TaOsAgZn in P4mm, at 8 GPa; DFT-PBE; density of states within about 0.2 eV of the Fermi level: 0.511 states/eV per atom; mean Fermi velocity: 3.943 10⁵ m/s
TiVMoSi6 in P2; DFT (LDA); density of states within about 0.2 eV of the Fermi level: 0.396 states/eV per atom
TiWAl2Co2 in Imm2; DFT-PBE; density of states within about 0.2 eV of the Fermi level: 1.263 states/eV per atom
delta-NbN; AM05; density of states within about 0.2 eV of the Fermi level: 0.501 states/eV per atom; shear modulus (Hill average): 126.1 GPa; Young's modulus (Hill average): 336.0 GPa; elastic constant C11: 695.3 GPa; elastic constant C12: 154.1 GPa; elastic constant C44: 71.31 GPa [experiment: shear modulus 165 GPa (Voigt average of elastic constants measured by neutron scattering), Young's modulus 360 GPa (cubic, 298 K), C11 608 GPa (295 K, neutron scattering), C12 134 GPa (295 K, neutron scattering), C44 117 GPa (295 K, neutron scattering)]
TaNbS5 in I4mm, at 2 GPa; DFT-PBEsol; density of states within about 0.2 eV of the Fermi level: 0.416 states/eV per atom
Al4O4TeSe in Cmmm; DFT-PBEsol; density of states within about 0.2 eV of the Fermi level: 0.128 states/eV per atom
Cu2PN2Br in P-6m2; DFT-PBEsol; density of states within about 0.2 eV of the Fermi level: 0.261 states/eV per atom
LaYCuS4 in I4mm, under 5 GPa pressure; DFT (LDA); density of states within about 0.2 eV of the Fermi level: 0.158 states/eV per atom
NbSSe, sheet, +1.5% biaxial strain in its plane; DFT-PBEsol; density of states within about 0.2 eV of the Fermi level: 0.921 states/eV per atom; energy relative to the unstrained cell: 5.702 meV/atom; mean in-plane stress, positive in tension: 1.947 N/m
V3Pb in P6_3/mmc, -1% (0001) biaxial strain; DFT-PBEsol; density of states within about 0.2 eV of the Fermi level: 1.371 states/eV per atom; energy relative to the unstrained cell: 2.412 meV/atom; mean in-plane stress, positive in tension: -2.415 GPa
TiAl in P-6m2; DFT-PBE; density of states within about 0.2 eV of the Fermi level: 1.247 states/eV per atom; mean Fermi velocity: 2.947 10⁵ m/s; largest spin moment on one atom: 0.026 μB
Ru4GeSi in P-6m2, at 6 GPa; DFT-PBEsol; density of states within about 0.2 eV of the Fermi level: 1.400 states/eV per atom
Ba2FeNbO6 in P4/mmm, +0.8% (110) biaxial strain; AM05; density of states within about 0.2 eV of the Fermi level: 0.254 states/eV per atom; spin polarisation near the Fermi level: -45.72 %; largest spin moment on one atom: 3.371 μB
Hf3Cu4As2 in P-62m; PW91+SOC; density of states within about 0.2 eV of the Fermi level: 0.409 states/eV per atom
ZrPt2NiSi4 in Pm, under uniaxial strain of +2.4% in the [001] direction; DFT-r2SCAN; density of states within about 0.2 eV of the Fermi level: 0.505 states/eV per atom
C49 TiSi2 in Cmcm, +1.5% uniaxial strain along [010]; DFT (LDA); density of states within about 0.2 eV of the Fermi level: 0.259 states/eV per atom
TaMoCSi in R3m, +0.8% (0001) biaxial strain; DFT (LDA); density of states within about 0.2 eV of the Fermi level: 0.815 states/eV per atom; mean Fermi velocity: 3.636 10⁵ m/s
Hg2PCl in P3m1, keeping the Cd2PCl lattice; PBE+D4; density of states within about 0.2 eV of the Fermi level: 0.148 states/eV per atom
AgAl in P-6m2, -1.6% (0001) biaxial strain; WC; density of states within about 0.2 eV of the Fermi level: 0.225 states/eV per atom; mean Fermi velocity: 9.803 10⁵ m/s
SnHg2Se2Te in P3m1; rev-vdW-DF2; density of states within about 0.2 eV of the Fermi level: 0.267 states/eV per atom
TaTiN in P31m; DFT (LDA); density of states within about 0.2 eV of the Fermi level: 0.436 states/eV per atom
Ga2Se2Te, two-dimensional crystal; DFT-PBEsol; density of states within about 0.2 eV of the Fermi level: 0.296 states/eV per atom
B2 AlRu; DFT-PBE; density of states within about 0.2 eV of the Fermi level: 0.821 states/eV per atom; mean Fermi velocity: 5.394 10⁵ m/s; shear modulus (Hill average): 107.8 GPa; Young's modulus (Hill average): 275.0 GPa; elastic constant C11: 320.8 GPa; elastic constant C12: 146.7 GPa [experiment: shear modulus 106 GPa (polycrystal, experimental column of Table 8), Young's modulus 271 GPa (polycrystal, experimental column of Table 8)]
GaS in P6_3/mmc, starting prototype: wurtzite; PBE+D4; density of states within about 0.2 eV of the Fermi level: 0.370 states/eV per atom; mean Fermi velocity: 6.684 10⁵ m/s; energy relative to the P63/mmc structure: 304.2 meV/atom